r²SCAN gives cubic CuIn2S4 [Fd-3m, No. 227] a volume of 20.8 Å³ per atom.

r²SCAN predicts that Sc3PtSi3 [Pnma] has a volume of 17.2 Å³ per atom.

r²SCAN predicts that hexagonal Er5Si3C [P63/mcm, No. 193] has a volume of 21.2 Å³ per atom.

r²SCAN gives trigonal HfZrS [P3m1, No. 156] a volume of 19.8 Å³ per atom.

r2SCAN+rVV10 predicts that trigonal CsLiSnBr6 [P312, No. 149] has a volume of 36.8 Å³ per atom.

r²SCAN predicts that hexagonal In15Bi [P-6m2, No. 187] has a volume of 26.9 Å³ per atom.

r2SCAN+U+rVV10 gives MnNp2I8 [C2/m] a volume of 38.0 Å³ per atom.

r2SCAN+U gives orthorhombic Fe4O3F5 [Cmcm, No. 63] a volume of 11.3 Å³ per atom.

As measured, BaV2(P2O7)2 (C2/c) has a volume of 12.52 Å³/atom (diffraction). r2SCAN+U gives BaV2(P2O7)2 [C2/c] a volume of 12.6 Å³ per atom.

r²SCAN gives cubic TiRuOsGe [F-43m, No. 216] a volume of 13.9 Å³ per atom.

r²SCAN gives Lu2O2Se [P63/mmc] a volume of 16.2 Å³ per atom.

When ZnIn2S4 (Fd-3m) is measured, the volume is 21.21 Å³/atom (diffraction). r²SCAN gives cubic zinc indium sulfide a volume of 21.5 Å³ per atom.

r2SCAN+rVV10 gives monoclinic Sr2GaGeP [P21/m, No. 11] a volume of 28.1 Å³ per atom.

r²SCAN predicts that hexagonal Zr3Rh2In3 [P-62m, No. 189] has a volume of 20.0 Å³ per atom.

r2SCAN+U+rVV10 predicts that FeIrBr6 [P-31c] has a volume of 26.6 Å³ per atom.

Measurements on ScRu (Pm-3m) find a volume of 16.43 Å³/atom (diffraction). r²SCAN gives orthorhombic ScRu [Imma, No. 74] a volume of 16.6 Å³ per atom.

r²SCAN gives NbNiP8 [P-31c] a volume of 15.3 Å³ per atom.

r2SCAN+rVV10 predicts that hexagonal Tl3SeI [P63/mmc, No. 194] has a volume of 36.1 Å³ per atom.

r²SCAN gives tetragonal NbNi3Zn2 [P4/mmm, No. 123] a volume of 12.4 Å³ per atom.

r2SCAN+rVV10 gives monoclinic C9H4BrNS3 [C2/c, No. 15] a volume of 14.1 Å³ per atom.

Experiment gives C4H6ClN3Zn (P21/c) a volume of 11.45 Å³/atom (293 K, diffraction). r2SCAN+rVV10 gives monoclinic C4H6ClN3Zn [P21/c, No. 14] a volume of 10.9 Å³ per atom.

r²SCAN gives cubic Ba2ZrNbO6 [Fm-3m, No. 225] a volume of 14.3 Å³ per atom.

r²SCAN gives monoclinic YBiO2Se [P21/m, No. 11] a volume of 19.3 Å³ per atom.

r2SCAN+rVV10 gives monoclinic cesium cadmium triiodide [C2/m, No. 12] a volume of 45.4 Å³ per atom.

r2SCAN+rVV10 predicts that K3Na3SrI8 [R-3m] has a volume of 40.0 Å³ per atom.

r²SCAN predicts that monoclinic Ba3Np2PuO9 [C2/m, No. 12] has a volume of 17.2 Å³ per atom.

r²SCAN gives tetragonal Sr5AuIn4 [P4/mmm, No. 123] a volume of 32.2 Å³ per atom.

r²SCAN gives Au4AlSn [C2/m] a volume of 18.5 Å³ per atom.

r2SCAN+rVV10 gives tetragonal Ca8As5Cl [I-4, No. 82] a volume of 25.1 Å³ per atom.

r2SCAN+rVV10 predicts that SrAgMnTe3 [P21/m] has a volume of 27.7 Å³ per atom.

r²SCAN predicts that tetragonal MnPd5P [P4/mmm, No. 123] has a volume of 14.9 Å³ per atom.

r²SCAN gives orthorhombic Sc5ZrNi6 [Cmmm, No. 65] a volume of 15.8 Å³ per atom.